Calculated properties

crystal  space group  system  method  remark  result  expt.
CoTiRhSe4  Cm, #8  -  r²SCAN  -  formation energy -0.79 eV/atom  -
PtSSe  I212121  -  PBEsol  -  mean atomic volume 19.1 Å^3/atom  -
TaCrAl6  P4/mmm, #123  -  PBEsol+DMFT  -  max. long-lived d moment (PM state) 1.447 Bohr magnetons; largest equal-time local magnetic moment of any d shell 2.327 Bohr magnetons  -
V3WTi2C6  C2/m, #12  in the Nb3WTi2C6 lattice  r²SCAN  -  near-Fermi-level density of states (DOS, window half-width ≈ 0.4 eV) 0.487 states/eV per atom  -
NbSnS2Se2  P-3m1, #164  -  PBEsol+DMFT  -  max. long-lived d moment (PM state) 0.203 Bohr magnetons; largest equal-time local magnetic moment of any d shell 1.714 Bohr magnetons; ratio of the quasiparticle effective mass to the band mass 1.156  -
monoclinic tungsten violet oxide  -  -0.75% (001) biaxial strain  r²SCAN  -  near-Fermi-level density of states (DOS, window half-width ≈ 0.4 eV) 0.187 states/eV per atom; average in-plane stress (tensile positive) -3.917 GPa  -
C8H2F4O4  C2/m, #12  under an applied pressure of 4.5 GPa  LDA  -  calculated E_g 3.91 eV  -
copper(II) carbodiimide  P63/mmc, #194  -  PBEsol  -  lowest Γ-point phonon frequency excluding acoustic modes (imaginary reported as negative) 63.74 1/cm  -
PtCu3Al4  Im-3m, #229  -  EAM (force field)  -  lowest Γ-point phonon frequency excluding acoustic modes (imaginary reported as negative) -61.56 1/cm  -
Ge2SnSSe2  C2, #5  -  HSE06  -  calculated E_g 0.18 eV  -
C2N2Te3  Pnma, #62  +2.4% (100) biaxial strain  rVV10  -  E_strained − E_unstrained 2.139 meV/atom; average in-plane stress (tensile positive) 0.533 GPa  -
Ta6FeAl2  P-62m, #189  in the Zr6FeAl2 lattice  r²SCAN  -  average nearest-neighbor distance 2.784 Å; avg. 1NN shell distance (Ta site) 3.070 Å  -
C17H15NO4  P1, #1  -2% (001) biaxial strain  r2SCAN+D3(BJ)  doubtful  directionally averaged hole effective mass (harmonic mean) 5.231 m_e  -
BeHg3SeTe3  Amm2, #38  under an applied pressure of 3 GPa  B3PW91  -  calculated E_g 1.00 eV  -
Sr3In3Ge2NbO14  P321, #150  -  MACE-MPA-0 (machine-learned potential)  -  elastic stiffness constant C11 90.66 GPa; elastic stiffness constant C12 85.71 GPa; elastic stiffness constant C13 54.14 GPa; elastic stiffness constant C33 161.5 GPa; elastic stiffness constant C44 -1.10 GPa  -
ZrSn3Se6Te2  P3m1, #156  in the ZrPt3Se6Te2 lattice  HSE06  -  calculated E_g 0.00 eV  -
dicobalt boride  Pnma, #62  -  r²SCAN  -  near-Fermi-level density of states (DOS, window half-width ≈ 0.4 eV) 0.814 states/eV per atom; electron spin polarization in an energy window around E_F -47.56 %; maximum spin magnetic moment on a single atom 1.398 Bohr magnetons; relative energy vs. the I4/mcm polymorph 94.28 meV/atom  Co2B (tetragonal I4/mcm): ordered moment 0.76 μB (for Co, magnetization)
TiNbRh2Cu  Ama2  on the lattice of TiNbCo2Cu  HISS  -  near-Fermi-level density of states (DOS, window half-width ≈ 0.4 eV) 0.476 states/eV per atom  -
HfRuGe  P-6m2  on the lattice of NbRuGe  r²SCAN  -  θ_D from the mean sound velocity 313.9 K  -
ordered PtS0.6Se1.2Te0.2  P3m1, #156  +0.75% (0001) biaxial strain  rev-vdW-DF2  -  mean atomic volume 20.1 Å^3/atom  -
Li2InNiF8  Cmmm, #65  under an applied pressure of 6 GPa  r²SCAN  -  calculated E_g 0.98 eV  -
Pb2CrWO6  Fm-3m, #225  -  LDA  -  near-Fermi-level density of states (DOS, window half-width ≈ 0.2 eV) 0.204 states/eV per atom; electron spin polarization in an energy window around E_F -90.04 %; maximum spin magnetic moment on a single atom 2.190 Bohr magnetons  -
zinc dichloride  -  nanosheet, ε_biax = +0.75% in plane  PBEsol+U  -  E_strained − E_unstrained 0.629 meV/atom; mean in-plane 2D stress (positive = tensile) 0.474 N/m  -
C3H6Cl6Si3  P-1, #2  under an applied pressure of 2 GPa  r2SCAN+D3(BJ)  -  cell length a 5.981 Å; unit-cell parameter b 7.739 Å; lattice parameter c 12.03 Å; density 2.138 g/cm^3; average nearest-neighbor distance 1.536 Å; minimum first-shell distance around Si 1.843 Å  C3H6Cl6Si3 (P-1): a = 6.269, b = 8.241, c = 12.869 Å (single crystal, 293 K, single-crystal X-ray diffraction, on the paper's own axes)